Simulation summary

Calculations on Mn2Zn3Al3 in Pmmm with DFT (PBEsol) yield a net magnetic moment μ of 0.59 μ_B/atom.
In the lab, MgO3Zn2 (alloy, P63mc) shows a band gap of 3.99 eV (film, optical transmission). With DD-r²SCANH, we obtain for trigonal MgO3Zn2 in P-3m1 a calculated Eg (direct) of 4.221 eV.
Calculations on monoclinic Be2BiGe2P3 in C2 with DFT-LDA yield a heat of formation of -0.10 eV atom⁻¹.
Calculations on trigonal C2CrN2W3 in P3m1 with MACE-MPA-0 (machine-learned potential) yield a volume of 9.8 Å³ per atom.
With r2SCAN meta-GGA, we obtain for triclinic MnNaO5P in P-1 (+3% shear strain between [001] and [010]) (remark: doubtful) a CBM effective mass of 2.19 m_e.
With SOGGA11, we obtain for trigonal Na2Sb2Th in P-3m1 (remark: doubtful) a mh* (harmonic average over directions) of 0.370 m_e.
Calculations on Cs2ScI5 in P4/mmm with HSE12s (remark: doubtful) yield a mh* (harmonic average over directions) of 0.920 m_e.
Experiment gives C28H30O2S2 (P-1) at ambient pressure a volume of 9.95 Å³/atom (293 K, diffraction). Calculations on triclinic C28H30O2S2 in P-1 (at 3 GPa) with rVV10 (remark: doubtful: the cell isn't fully relaxed) yield a volume of 8.0 Å³ per atom.
Calculations on Ti2PSb in P63/mmc (-1% uniaxial strain along [11-20]) with PET-OMat-S (machine-learned potential) yield a volume of 18.0 Å³ per atom.
As measured, ZnS (phase not stated) has a band gap of 3.54 eV (bulk). Calculations on ZnS in P3m1 with GW (G0W0@r²SCAN) yield a calculated bandgap of 3.43 eV.
Calculations on CdFeC2O6 in R-3 (spins alternating (10-10) planes) with HSE06 hybrid DFT (remark: doubtful: it includes the strain energy of another functional's geometry) yield an energy relative to the ferromagnetically initialized state of -104.5 meV per Fe atom.
With HSE06 hybrid DFT, we obtain for YRu2Cd3 in P6/mmm (at 10 GPa) a volume of 18.5 Å³ per atom.
Calculations on monoclinic Br3CF3Si in C2/m with HSE06+D3 (remark: doubtful) yield a mh* (harmonic average over directions) of 2.141 m_e.
With DFT-LDA, we obtain for cubic CuTa in Pm-3m a volume of 14.2 Å³ per atom.
Calculations on orthorhombic Mg3O8Sb2 in Cmce with PET-OMat-S (machine-learned potential) yield a modulus of rigidity (Hill average) of 56.37 GPa, a Young's modulus (Voigt–Reuss–Hill average) of 141.1 GPa, a Poisson's ratio (Voigt–Reuss–Hill average) of 0.252, a longitudinal sound velocity vl (polycrystalline) of 6.098 km s⁻¹, an aggregate shear-wave velocity VS of 3.512 km s⁻¹ and a Debye temperature from elastic constants of 501.3 K.
Calculations on rhombohedral Ca3Pd8Pt in R-3m with HSE06 hybrid DFT yield a volume of 18.4 Å³ per atom.